Computed values

| Compound | Symmetry | Method | Remark | Result | expt. |
|---|---|---|---|---|---|
| diyttrium carbide electride | R3̄m, rhombohedral | vdW-DF-cx | - | lattice constant a 3.577 Å; lattice constant c 18.299 Å | a = 3.625, c = 17.964 Å (diffraction) |
| B2 TiOs | Pm-3m | r2SCAN+D4 | - | lattice constant a 3.075 Å | a = 3.077 Å (B2) |
| K2EuGeSe5 | P21/c | revPBE | it relaxed far from the starting structure | lattice constant a 12.102 Å; lattice constant b 10.355 Å; lattice constant c 9.178 Å; cell angle β 90.25 degrees | - |
| SrBi₂O₆ | P3̄1m, trigonal | AM05 | - | lattice constant a 5.577 Å; lattice constant c 5.408 Å | a = 5.541, c = 5.34 Å (diffraction) |
| monoclinic zirconia | P2₁/c, monoclinic | r2SCANh | - | lattice constant a 5.145 Å; lattice constant b 5.212 Å; lattice constant c 5.318 Å; cell angle β 99.37 degrees | a = 5.145, b = 5.208 Å (monoclinic (baddeleyite), on the paper's own axes) |
| zincblende magnesium sulfide | - | BEEF-vdW | - | lattice constant a 5.709 Å | a = 5.62 Å (zincblende) |
| ThSi2-type BaGe2 | I41/amd | rev-vdW-DF2 | - | lattice constant a 4.764 Å; lattice constant c 14.791 Å | a = 4.755, c = 14.731 Å (diffraction) |
| CsCuZrS₃ | Cmcm, orthorhombic | r2SCAN-L | - | lattice constant a 3.787 Å; lattice constant b 15.449 Å; lattice constant c 9.849 Å | a = 3.781 Å (single crystal, 293 K, single-crystal X-ray diffraction, on the paper's own axes) |
| rock-salt calcium oxide | - | revTPSS | - | lattice constant a 4.806 Å | a = 4.818 Å (B1, 298 K, recovered after high-pressure laser heating, powder XRD) |
| KAsSe₂ | Cc, monoclinic | DFT (PBE) | - | lattice constant a 7.917 Å; lattice constant b 11.254 Å; lattice constant c 12.884 Å; cell angle β 107.25 degrees | - |
| B2 RuGa | Pm3̄m, cubic | vdW-DF-cx | - | lattice constant a 2.997 Å | a = 3.01 Å (diffraction) |
| FeSi-type osmium monosilicide | P2₁3, cubic | optB88-vdW | - | lattice constant a 4.815 Å | a = 4.729 Å (cubic FeSi type, 300 K) |
| Pb₃(B₃O₇)(NO₃) | Pnma, orthorhombic | DFT-LDA | - | lattice constant a 10.141 Å; lattice constant b 7.946 Å; lattice constant c 10.793 Å | a = 10.348, b = 7.891, c = 11.212 Å (293 K, diffraction, on the paper's own axes) |
| cubic lanthanum dihydride | - | MS2 | - | lattice constant a 5.631 Å | a = 5.663 Å (cubic, 0 K) |
| vysotskite (PdS) | P42/m | r2SCAN+rVV10 | - | lattice constant a 6.447 Å; lattice constant c 6.613 Å | a = 6.43, c = 6.63 Å (tetragonal) |
| szomolnokite (FeSO4·H2O) | C2/c | B3LYP | - | lattice constant a 7.025 Å; lattice constant b 7.804 Å; lattice constant c 7.788 Å; cell angle β 115.14 degrees | a = 7.086, b = 7.55 Å (295 K, synchrotron powder X-ray diffraction, on the paper's own axes) |
| Mn4Nb2O9 | P-3c1 | RPBE | - | lattice constant a 5.360 Å; lattice constant c 14.611 Å | a = 5.327, c = 14.308 Å (powder, 295 K, X-ray diffraction) |
| α-cadmium phosphide | - | HSE06 hybrid DFT | - | lattice constant a 8.802 Å; lattice constant c 12.364 Å | a = 8.764 Å (tetragonal) |
| B2 TmZn | - | BLYP | - | lattice constant a 3.568 Å | a = 3.516 Å (CsCl type, 298 K) |
| La₅Si₃ | I4/mcm, tetragonal | AM05 | - | lattice constant a 7.920 Å; lattice constant c 13.578 Å | a = 7.953, c = 14.04 Å (Cr5B3 type) |
| Sc₅Ga₃ | P6₃/mcm, hexagonal | AM05 | - | lattice constant a 8.026 Å; lattice constant c 5.851 Å | a = 8.067, c = 6.036 Å (Si3Mn5 type) |
| α-lithium nitride | - | DFT (PBE) | - | lattice constant a 3.634 Å; lattice constant c 3.864 Å | a = 3.66, c = 3.89 Å (P6/mmm) |
| columbite-type nickel niobate | - | DFT (PBE) | - | lattice constant a 14.117 Å; lattice constant b 5.744 Å; lattice constant c 5.051 Å | a = 14.022, b = 5.675, c = 5.015 Å (diffraction, on the paper's own axes) |
| cubic scandium fluoride | - | RPBE | - | lattice constant a 4.106 Å | a = 4.014 Å (295 K, powder X-ray diffraction) |
| Pb₂MnO₄ | P4̄2₁c, tetragonal | revPBE+D3 | - | lattice constant a 12.839 Å; lattice constant c 5.167 Å | a = 12.773, c = 5.142 Å (diffraction) |
| orthorhombic aluminum tungstate | - | HSE06 hybrid DFT | - | lattice constant a 12.705 Å; lattice constant b 9.088 Å; lattice constant c 9.171 Å | - |
| WAl₄ | Cm, monoclinic | r2SCAN meta-GGA | - | lattice constant a 5.238 Å; lattice constant b 17.673 Å; lattice constant c 5.196 Å; cell angle β 99.78 degrees | - |
| ZnBr2 | I41/acd | optB86b-vdW | - | lattice constant a 11.223 Å; lattice constant c 21.957 Å | a = 11.389, c = 21.773 Å (diffraction) |
| chalcopyrite cadmium germanium arsenide | - | optB86b-vdW | - | lattice constant a 6.000 Å; lattice constant c 11.350 Å | a = 5.943, c = 11.217 Å (tetragonal) |
| disodium octaborate | P2₁/c, monoclinic | HSE06 hybrid DFT | - | lattice constant a 8.529 Å; lattice constant b 17.913 Å; cell angle β 94.72 degrees | - |
| chalcopyrite zinc germanium phosphide | - | r2SCAN0 | - | lattice constant a 5.444 Å; lattice constant c 10.674 Å | a = 5.465, c = 10.708 Å (chalcopyrite, single crystal) |
| niobium triselenide | P2₁/m, monoclinic | AM05 | - | lattice constant a 10.662 Å; lattice constant b 3.452 Å; lattice constant c 15.871 Å; cell angle β 111.66 degrees | - |